Computed values

Sc3Ru2Al (P4/mmm, No. 123)
functional: PBEsol+DMFT
theoretical band gap: 0.00 eV

Sn2PtS6 (C2/m, No. 12), free-standing 2D crystal, 2 layers
functional: r2SCAN+D3(BJ)+SOC
ionization potential: 6.60 eV

Pt2ZnGa2, (100) slab, about 14 Å thick (on the ordered crystal's own axes), with Sn for the outermost Ga
functional: r2SCAN
density of states within about 0.2 eV of the Fermi level: 0.269 states/eV per atom

Rh3Pt (P6_3/mmc, No. 194), neutral Rh-site vacancy (V_Rh), 24-atom cell
functional: HSE06
density of states within about 0.4 eV of the Fermi level: 1.323 states/eV per atom

Ca4Zn2Al (R-3m, No. 166), Hg replacing Al (Hg_Al), 1 in 4
functional: r2SCAN
density of states within about 0.4 eV of the Fermi level: 0.630 states/eV per atom

NbAu4 (I4/m), (110) surface, 13.5 Å film
functional: vdW-DF-C09
remark: doubtful: it includes the strain energy of another functional's geometry
surface energy: 1.84 J/m2

PaCl4 (I41/amd), (001) surface, 13.1 Å film
functional: HSE06
theoretical band gap: 2.00 eV

V8Ru (I4/mmm), (110) surface, 12.6 Å film
functional: r2SCAN+SOC
work function: 4.87 eV

Ru2B3 (P6_3/mmc, No. 194), Ga replacing Ru (Ga_Ru), 3.57% Ga
functional: r2SCAN
lattice constant a: 2.914 Å
lattice constant c: 12.77 Å
mean distance from the doped site to its 7 nearest neighbours: 2.262 Å
change in volume per atom: 0.370 %

AgCu9 (P4/m)
functional: EAM (force field)
bulk modulus: 142 GPa

A15 niobium-tin (Pm-3n, No. 223), Sb replacing Nb (Sb_Nb), 1 in 24
functional: HSE06
substitution energy: -0.01 eV

ordered In0.5Ga0.5S0.5Te0.5 (P-3m1, No. 164), free-standing 2D crystal, 1 layer
functional: HSE06+D3
theoretical band gap: 0.81 eV

CaAuP (P6_3/mmc, No. 194), Si replacing P (Si_P), 1 in 8
functional: r2SCAN-L
substitution energy: 0.74 eV

TaNbAgS4, neutral Ta-site vacancy (V_Ta) in a sheet, 28-atom cell, from the pure elements
functional: PBEsol
formation energy: 5.27 eV

MgYIn (P-62m, No. 189), Zn replacing Mg (Zn_Mg), 11.1% Zn
functional: r2SCAN+SOC
density of states within about 0.4 eV of the Fermi level: 0.281 states/eV per atom

Sb2SSeTe (C2/m), sheet, 2 layers
functional: r2SCAN+D3(BJ)
cleavage energy: 0.30 J/m2

Mg2Au4Sn (C2/m, No. 12), Ag replacing Au (Ag_Au) (next to 8 Au and 6 Mg), 1 in 24
functional: HSE12
remark: doubtful
density of states within about 0.4 eV of the Fermi level: 0.237 states/eV per atom

CaMnF6 (P312), neutral Mn interstitial, 24-atom cell
functional: mBJ
net spin moment of the cell: 16 μB
largest spin moment on one atom: 4.321 μB

Nb2Ti3C5(100) (C2/m, No. 12), 4.4 Å film
functional: PBEsol
work function: 4.06 eV

TaRuRhGe(100) (I-4m2, No. 119), 6.0 Å film
functional: HSE06
density of states within about 0.2 eV of the Fermi level: 0.557 states/eV per atom

ordered Ta0.875Nb0.125C (P2/m, No. 10)
functional: r2SCAN
lattice constant a: 5.469 Å
lattice constant b: 3.157 Å
lattice constant c: 10.47 Å

MnFe2Ni5 (C2/m, No. 12), Re replacing Mn (Re_Mn), 1 in 4
functional: r2SCAN+rVV10
density of states within about 0.4 eV of the Fermi level: 0.668 states/eV per atom
spin polarisation near the Fermi level: -40.59 %
net spin moment of the cell: 48.26 μB
largest spin moment on one atom: 3.763 μB

MoCo3Al2(101) (P4/mmm, No. 123), 13.1 Å film
functional: PBEsol
work function: 4.22 eV

La2CoZnBi (P4/mmm, No. 123), neutral H interstitial defect (H_i), 30-atom cell
functional: AM05
density of states within about 0.4 eV of the Fermi level: 0.420 states/eV per atom

Pt2AuZn3 (P4/mmm), (110) surface, 4.0 Å film
functional: HSE06
remark: doubtful: it includes the strain energy of another functional's geometry
surface energy: 1.41 J/m2

AgBi3S5 (C2/m), Sb substituting for Bi (site 1 of 3), 1 in 18
functional: MS1
theoretical widest gap near the Fermi level: 0.700 eV
theoretical gap between filled and empty levels: 0.700 eV
lab value: undoped AgBi3S5 (C2/m): band gap = 0.6 eV (polycrystal, 295 K, diffuse reflectance absorption edge)

γ-indium monoselenide, free-standing 2D crystal, 3 layers
functional: rVV10
electron effective mass: 0.13 m_e

LN-type zinc metatitanate, Cr replacing Ti (Cr_Ti), 1 in 8
functional: r2SCAN
substitution energy: 4.03 eV

wurtzite zinc selenide, Bi replacing Se (Bi_Se), 1 in 18
functional: r2SCAN
net spin moment of the cell: 1 μB
largest spin moment on one atom: 0.215 μB

InAl3PAs3 (Pm), neutral P interstitial, 32-atom cell, from the pure elements
functional: rMS-RPBEl
remark: doubtful: it includes the strain energy of another functional's geometry
formation energy: 3.14 eV

Ga2Al(001) (P4/mmm, No. 123), 12.2 Å film
functional: GAM
surface energy: 0.16 J/m2

HfTaB4(11-20) (P6/mmm, No. 191), 7.8 Å film
functional: HSE12s+SOC
work function: 4.95 eV